The (011) surface of Al2WO6 [Pnma] was studied in r2SCAN, where its γ_surf equals 1.0 J/m2.
Hf16Ni31Al16Pb [I-4m2] was studied in r2SCAN, where its ρ equals 9.82 g/cc, its ΔE vs. competing phases equals 59 meV per atom, its atomisation energy per atom equals 5.37 eV atom⁻¹ and its DOS at EF equals 0.70 per eV per atom.
triclinic Al₃UMo₄O₂₀ [P1, triclinic] was studied in r2SCAN+U, where its mean atomic volume equals 15 A^3/atom.
rhombohedral ZnAlAsS [R3m, rhombohedral] was studied in HSE06+D3, where its calculated Eg^dir equals 2.34 eV, its calculated SOC-corrected band gap equals 2.24 eV, its ρ equals 4.00 g/cc and its ΔE vs. competing phases equals 3 meV per atom.
Within r2SCANh, RaCa7W8O32 [C2] is found to have a ρ of 6.36 g/cc and a ΔE vs. competing phases of 23 meV per atom.
Within r2SCAN+rVV10, hexagonal Ba₂Ir₃Ge₃ [P6₃/mcm, hexagonal] is found to have a ρ of 8.58 g/cc, a ΔE vs. competing phases of 290 meV per atom, an atomisation energy per atom of 5.32 eV atom⁻¹ and a DOS at EF of 0.36 per eV per atom.
tetragonal Sr₁₅Mg₁₆Si₁₆ [I4mm, tetragonal] was studied in r2SCAN, where its ΔHf equals -0.4 eV atom⁻¹.
The (001) surface of triclinic copper bismuth oxide [P1̄, triclinic] was studied in r2SCAN+U+rVV10, where its ionization energy equals 5.1 eV.
Hf2O2SeS [P4mm] was studied in r2SCAN+rVV10, where its net spin moment equals 0.0 μ_B/atom.
A neutral missing O atom (v_O) in orthorhombic calcium magnesium oxide [Pmmn, orthorhombic] (under oxygen-rich conditions) was studied in r2SCAN, where its E_f equals 7.1 eV.
cubic CaHf₈Zr₁₂Nb₆N₂₇ [Fm3̄m, cubic] was studied in r2SCAN, where its mean atomic volume equals 12 A^3/atom.
Within HSE06, rhombohedral CaSnF₆ [R3̄, rhombohedral] is found to have a calculated Eg^dir of 8.13 eV.
Within RPBE, the (001) surface of tetragonal La₄Bi₃Te [I4/mmm, tetragonal] is found to have a DFT-RPBE adsorption energy Ead of molecularly adsorbed N₂ of -0.14 eV.
tetragonal silver gallium oxide [P4̄m2, tetragonal] was studied in r2SCAN, where its bulk modulus equals 120 GPa. Measurements on AgGaO2 (delafossite, R-3m) find a bulk modulus of 172 GPa (powder, high-pressure X-ray diffraction).
monoclinic Mg₆Ti₉N₁₆ [P2, monoclinic] was studied in HSE06, where its net spin moment equals 0.0 μ_B/atom.
Within r2SCAN+rVV10, orthorhombic indium bismuthide [Cmcm, orthorhombic] is found to have a ρ of 8.80 g/cc, a ΔE vs. competing phases of 71 meV per atom, an atomisation energy per atom of 2.56 eV atom⁻¹ and a DOS at EF of 0.47 per eV per atom.
Within HSE06, rhombohedral AlTa₄S₈ [R3m, rhombohedral] is found to have a calculated energy band gap of 0.5 eV.
The (101) surface of LuOF [P4/nmm] was studied in r2SCAN, where its ionization energy equals 6.4 eV.
orthorhombic Ir₃PtSn₄ [Pmn2₁, orthorhombic] was studied in LDA, where its modulus of rigidity (G) equals 60 GPa and its Young's modulus (Y) equals 163 GPa.
Within r2SCAN, from the Fermi surface, cubic Laves phase ThIr₂ is found to have a mean plasma frequency of 4.17 eV.
Li2HfZrCo2Si2 [P-4m2] was studied in r2SCAN, where its ρ equals 7.33 g/cc, its ΔE vs. competing phases equals 69 meV per atom and its atomisation energy per atom equals 4.79 eV atom⁻¹.
rhombohedral BaAl₂SiO₆ [R32, rhombohedral] was studied in r2SCAN, where its calculated energy band gap equals 5.0 eV.
Within r2SCAN, hexagonal CsPaO₃ [P6₃/mmc, hexagonal] is found to have a ΔHf of -3.3 eV atom⁻¹.
tetragonal RbLaZrO₄ [P4̄2₁m, tetragonal] was studied in r2SCAN, where its bulk modulus equals 84 GPa.